Calculated properties

With DFT-r2SCAN, we obtain for TaV4Si3 (I4/mcm) a cell volume per atom of 13.6 Å3/atom. Calculations on Cr2Bi2SrO7 (C2, monoclinic) with PBE+U yield a cell volume per atom of 15.5 Å3/atom. With DFT-PBEsol, we obtain for Ni4FeLa (P-6m2, hexagonal) a cell volume per atom of 14.0 Å3/atom. With DFT-PBEsol, we obtain for Ge4S2SeTe (Cm, monoclinic) (-1.5% uniaxial deformation along [001]) a cell volume per atom of 21.8 Å3/atom. With PET-OMat-S (machine-learned potential), we obtain for Hf3GeO8 (Cmmm, orthorhombic) (under 9 GPa pressure) a cell volume per atom of 10.2 Å3/atom. Calculations on VAl5 (R-3c) with DFT-PBE yield a cell volume per atom of 15.4 Å3/atom. Calculations on FePt (Pm-3m, cubic) with r2SCAN+rVV10 (remark: not the ground state) yield a cell volume per atom of 14.1 Å3/atom. Experimentally, FePt (P4/mmm) has a volume of 13.70 Å³/atom (diffraction). Calculations on MgZrO3 (Cm) with rigid-ion Morse (force field) yield a cell volume per atom of 12.2 Å3/atom. With DFT-PBE, we obtain for NiHfSi (F-43m, cubic) (under 8 GPa pressure) a cell volume per atom of 15.4 Å3/atom. Calculations on In3GaSe3S (P3m1) (+2.4% uniaxial strain along [11-20]) with SevenNet-0+D3(BJ) (machine-learned potential) yield a cell volume per atom of 27.7 Å3/atom. With DFT-PBEsol, we obtain for Zr2SrBaO6 (P4/mmm, tetragonal) (under 6 GPa pressure) a cell volume per atom of 13.9 Å3/atom. With r2SCAN+rVV10, we obtain for Al2GaP3 (Imm2, orthorhombic) a cell volume per atom of 20.3 Å3/atom. With MACE-MPA-0 (machine-learned potential), we obtain for Ge2Zr3O10 (R-3m, rhombohedral) (under 2 GPa pressure) a cell volume per atom of 10.5 Å3/atom. With DFT (LDA), we obtain for InTiN2 (P4/mmm, tetragonal) a cell volume per atom of 10.9 Å3/atom. Calculations on SnPbSr2F8 (P4mm, tetragonal) with SevenNet-l3i5+D3(BJ) (machine-learned potential) yield a cell volume per atom of 16.5 Å3/atom. With EAM (force field), we obtain for TaW3Mo2 (Cm) (-1% uniaxial strain along [010]) a cell volume per atom of 16.1 Å3/atom. Calculations on 3R-GaSe ((0001)-plane biaxial strain: +1%) with optB88-vdW yield a cell volume per atom of 26.5 Å3/atom. In experiments on unstrained GaSe (P63/mmc), the volume is 24.13 Å³/atom (diffraction). Calculations on GeSb2S4 (R-3m, rhombohedral) ((0001)-plane biaxial strain: -1%) with DFT (LDA) yield a cell volume per atom of 20.8 Å3/atom. With DFT-PBEsol, we obtain for SrKCO3F (P-6m2, hexagonal) a cell volume per atom of 15.8 Å3/atom. Experiment gives SrKCO3F (P-6m2) a volume of 16.07 Å³/atom (293 K, diffraction). Calculations on LiNb2O5 (Cmmm) (+0.75% uniaxial strain along [010]) with MACE-MPA-0 (machine-learned potential) yield a cell volume per atom of 12.9 Å3/atom. Calculations on rutile HfO2 (P42/mnm, tetragonal) with DFT (LDA) yield a cell volume per atom of 12.1 Å3/atom. Experiment gives HfO2 (P21/c) a volume of 11.53 Å³/atom (diffraction). Calculations on Ti3LaSrLiO9 (P3m1, trigonal) with DFT-PBE yield a cell volume per atom of 12.1 Å3/atom. With PET-OMat-S (machine-learned potential), we obtain for ordered W0.5Mo0.5N (P3m1, trigonal) (6% unlike-species pairs, P3m1 ordering) a cell volume per atom of 10.2 Å3/atom. With PBE+U, we obtain for Mn2SbO6 (P42/mnm, tetragonal) a cell volume per atom of 11.0 Å3/atom. With DFT-PBEsol, we obtain for Nb3NaK2S9 (P3m1, trigonal) a cell volume per atom of 23.0 Å3/atom. Calculations on CdF2 (P42/mnm, tetragonal) (under 2.5 GPa pressure) with PET-OMAD-S+D3(BJ) (machine-learned potential) yield a cell volume per atom of 14.7 Å3/atom. When CdF2 (Fm-3m) at ambient pressure is measured, the volume is 13.03 Å³/atom (diffraction). Calculations on Al2GaPAs2 (P3m1, trigonal) ((0001)-plane biaxial strain: +0.75%) with DFT-PBE yield a cell volume per atom of 22.9 Å3/atom. Calculations on Pd2CoMn (Pmmm, orthorhombic) (+0.5% uniaxial deformation along [001]) with AM05 yield a cell volume per atom of 13.3 Å3/atom. Calculations on BiVSe4 (Cmmm) with MACE-MPA-0 (machine-learned potential) yield a cell volume per atom of 27.0 Å3/atom. With MACE-MPA-0 (machine-learned potential), we obtain for BiCuCs2F6 (Fm-3m, cubic) a cell volume per atom of 19.9 Å3/atom. With DFT-PBE, we obtain for β-quartz SiO2 (+1.5% uniaxial deformation along [1-100]) a cell volume per atom of 14.1 Å3/atom. In the lab, unstrained SiO2 (P6222) shows a volume of 13.23 Å³/atom (diffraction). Calculations on In6Sb5Bi (P-4m2, tetragonal) with PET-OMAD-S (machine-learned potential) yield a cell volume per atom of 35.1 Å3/atom.